| compound | symmetry | theory | cell volume per atom [Å^3/atom] | measured |
|---|---|---|---|---|
| LiMg2HgF8 | No. 65 | r2SCAN | 12.2 | - |
| C16H18O8Zn | C2 | r²SCAN+rVV10 | 8.8 | volume = 9.50 Å³/atom (296 K, diffraction) |
| Au5Ga2Al2 | No. 2 | r2SCAN | 17.6 | - |
| anti-Ruddlesden-Popper Ba4Bi2O | - | r²SCAN+rVV10 | 36.9 | - |
| Y2NI3 | No. 12 | r²SCAN+rVV10 | 30.7 | - |
| La2AgSi2 | P4/mbm | r2SCAN | 24.6 | - |
| NiScGaO4 | Imma | r²SCAN+U | 10.8 | - |
| Y2CuInSe4 | Cmcm | r²SCAN+rVV10 | 25.0 | - |
| V2Pd8Cu | No. 71 | r2SCAN | 14.8 | - |
| KSb2O4(PO4) | No. 15 | r2SCAN | 13.7 | - |
| C16H19NO3S | P1 | r²SCAN+rVV10 | 9.0 | - |
| Rb3SrMn2F9 | No. 164 | r²SCAN+U | 17.0 | - |